Crystal & Symmetry & System & Method & Remark & Result & expt. \\
\hline
CoFe$_7$N$_2$ & Fm$\bar{3}$m & - & r2SCAN & - & elastic stiffness constant C$_{44}$ 13.5 GPa & - \\
rhombohedral LaAlO3 & R-3c & Ca on La's site next to a vacancy of Al & HSE06 & the host may rearrange around Ca_La–v_Al(+1); a lower state of Ca_La–v_Al(+1) may be missing; the host may rearrange around v_Al(+2); a lower state of v_Al(+2) may be missing; a level of Ca_La–v_Al may be missing & pairing energy for p-type limit, E$_F$ = E$_v$ (energy cost of separating the pair) 1.05 eV & - \\
LuNbOs$_2$ & P4/mmm & Mössbauer hyperfine parameters of 189Os & r2SCAN & - & quadrupole coupling eQV_zz at the Os site 4.11 mm/s; electric field gradient V$_{zz}$ at Os 5.77 ×10²¹ V/m²; EFG asymmetry parameter η at the Os site 0.00 & - \\
TiN(001) on ZnAl2O4(001) (spinel structure) & - & - & r²SCAN+rVV10 & this method failed a lab check: a work of adhesion's change between two substrates & Young contact angle θ$_Y$ 55 deg & - \\
F$_5$N$_2$Sr$_4$ & Immm & - & HSE06 & - & highest N on-site moment magnitude within atom-centered spheres 0.21 μB & - \\
GeSbTe$_3$ & R$\bar{3}$ & - & HSE06 with spin–orbit coupling & - & Seebeck tensor component S$_{cc}$ at room temperature without doping 59 μV/K & - \\
AuCu$_3$Ge$_4$La$_2$ & P$\bar{4}$m2 & - & r2SCAN & - & Au quadrupolar coupling magnitude 79.9 MHz; highest-frequency Au NQR line 40.0 MHz & - \\
IrSnZr & P$\bar{6}$2c & - & MS2 & - & unit-cell edge length a 7.320 Å; unit-cell edge length c 7.321 Å & a = 7.321, c = 7.322 Å (single crystal, single-crystal X-ray diffraction) \\
Cu$_2$S$_2$SeZr & C2/m & holes & r²SCAN with spin–orbit coupling & The undoped crystal's own electrons and holes change the coefficient by 10 μV/K or more up to 10¹⁸ per cm³ at 600 K and up to 10¹⁹ at 900 K, and the second set's often at heavier doping and lower temperature too. Those values hang on the gap, and on giving electrons and holes the same relaxation time. r2SCAN usually makes a gap too narrow. HSE06 gives these bands a gap of 1.23 eV & Seebeck coefficient S at T = 900 K and doping concentration 1e+18 cm⁻³ 48 μV/K & - \\
SrTaO2N & Cc & - & r2SCAN & - & r.m.s. amplitude of vibration of strontium parallel to the a axis at 298 K 0.087 Å; √⟨u_b²⟩ of Sr at 298 K 0.080 Å; rms vibrational amplitude of strontium in the c direction at 298 K 0.086 Å; r.m.s. amplitude of vibration of tantalum parallel to the a axis at 298 K 0.052 Å; √⟨u_b²⟩ of Ta at 298 K 0.054 Å; rms vibrational amplitude of tantalum in the c direction at 298 K 0.054 Å & - \\
Ag$_3$AuMg$_3$Zn$_2$ & P$\bar{6}$2m & - & r2SCAN & - & electric field gradient V$_{zz}$ at Au 7.14 ×10²¹ V/m²; EFG asymmetry parameter η at the Au site 0.00; Au quadrupolar coupling magnitude 94.4 MHz; highest-frequency Au NQR line 47.2 MHz & - \\
AuLaO$_3$ & P2$_1$/m & - & r2SCAN & - & r.m.s. amplitude of vibration of oxygen parallel to the a axis at 298 K 0.096 Å; √⟨u_b²⟩ of O at 298 K 0.087 Å; rms vibrational amplitude of oxygen in the c direction at 298 K 0.084 Å & - \\
tetradymite-type Sb$_2$SeTe$_2$ & - & - & HSE06 with spin–orbit coupling & - & intrinsic Seebeck coefficient at room temperature with DOS scattering -19 μV/K & - \\
YCoAg & Cmcm & - & r²SCAN with spin–orbit coupling & - & magnetocrystalline anisotropy constant 0.073 MJ/m³; MAE 0.027 meV per magnetic atom & - \\
MnPd$_2$Sn$_4$ & R$\bar{3}$m & - & r²SCAN with spin–orbit coupling & - & orbital magnetic moment of manganese with spins along c 0.015 μB; orbital magnetic moment of manganese with spins along the a axis 0.016 μB & - \\
Ti2IrPdCu2Ga2 & P-4m2 & 193Ir Mössbauer spectrum & r2SCAN & - & QS(Ir) 0.17 mm/s; electric field gradient V$_{zz}$ at Ir 1.10 ×10²¹ V/m²; EFG asymmetry parameter η at the Ir site 0.00 & - \\
La2Mg4CoRh & Amm2 & - & r²SCAN with spin–orbit coupling & - & magnetocrystalline anisotropy constant 0.11 MJ/m³; MAE 0.13 meV per magnetic atom & - \\
rutile (titanium(IV) oxide) & - & F on the O site (FO) & DD-RSH-CAM & further charges may be stable & (+1/0) defect level below the bottom of the conduction band 0.73 eV & - \\
CaLaGa & Cmcm & - & r2SCAN & - & La quadrupolar coupling magnitude 46.8 MHz; highest-frequency La NQR line 10.0 MHz; electric field gradient V$_{zz}$ at Ga -2.48 ×10²¹ V/m²; EFG asymmetry parameter η at the Ga site 0.75; Ga quadrupolar coupling magnitude 10.3 MHz; highest-frequency Ga NQR line 5.59 MHz & - \\
amorphous WO3 & - & Cr on W's site & HSE06 & this method missed its lab check; a learned potential made the glass; only 3 of 6 sites gave a value & spread (1σ) across sites of the vertical defect level above E$_v$ for charge -2 to -3 0.67 eV & - \\
AuCu$_4$Zn$_8$ & I4/mmm & - & r2SCAN & - & Au quadrupolar coupling magnitude 18.2 MHz; highest-frequency Au NQR line 9.12 MHz & - \\
Ni3Pt2Zn4 & C2/m & - & r2SCAN & - & electric field gradient V$_{zz}$ at Pt 10.3 ×10²¹ V/m²; EFG asymmetry parameter η at the Pt site 0.41 & - \\
Fe$_9$Ge$_2$Zn & I4/mmm & - & r²SCAN with spin–orbit coupling & - & orbital magnetic moment of zinc with spins along c -0.002 μB; orbital magnetic moment of zinc with spins along the a axis -0.002 μB & - \\
HgIn$_6$Te$_4$ & P$\bar{1}$ & - & r²SCAN+rVV10 & - & electric field gradient V$_{zz}$ at Hg -36.3 ×10²¹ V/m²; EFG asymmetry parameter η at the Hg site 0.66; Hg quadrupolar coupling magnitude 340 MHz; highest-frequency Hg NQR line 182 MHz & - \\
O$_{24}$Ti$_7$Zr$_5$ & Pc & vanadium on the Zr site, 2a site, fractional coordinates 0, 0.08, 0, growth limit where the defect forms most readily & r²SCAN with HSE06 band edges & further charges may be stable; Its formation energy is below zero at every Fermi level, so either the crystal takes up this defect in bulk, or a competing phase that would limit it isn't listed & energy of defect formation with the Fermi level at the gap centre -0.69 eV & - \\
AlGaN$_2$(010) [wurtzite (10-10)] on SiO$_2$(001) [I$\bar{4}$2d] & - & - & r²SCAN+rVV10 & - & work of separation W$_{sep}$ 0.90 J m-2; potential step due to the interface dipole -0.70 eV & - \\
V6Cr5Si & Immm & - & r²SCAN with spin–orbit coupling & - & magnetocrystalline anisotropy constant 0.0014 MJ/m³; MAE 0.0001 meV per magnetic atom & - \\
BCaY & Cmcm & - & r2SCAN & - & average Ca Bader charge 0.74 e; average Y Bader charge 0.52 e & - \\
C$_6$H$_5$ClN$_2$O$_2$ & P$\bar{1}$ & - & r²SCAN+rVV10 shifted to the HSE06 gap & - & ν$_d$ 5.2 & - \\
IrLa$_6$O$_{12}$ & R$\bar{3}$ & - & r2SCAN & - & Ir quadrupolar coupling magnitude 142 MHz; highest-frequency Ir NQR line 71.0 MHz & - \\
K$_3$NpSn$_2$Te$_6$ & C2/m & - & r²SCAN+rVV10 & - & distance to the convex hull 43 meV/atom & - \\
FeMnPd$_4$ & Cmmm & - & r²SCAN with spin–orbit coupling & - & magnetocrystalline anisotropy constant 0.35 MJ/m³; MAE 0.095 meV per magnetic atom & - \\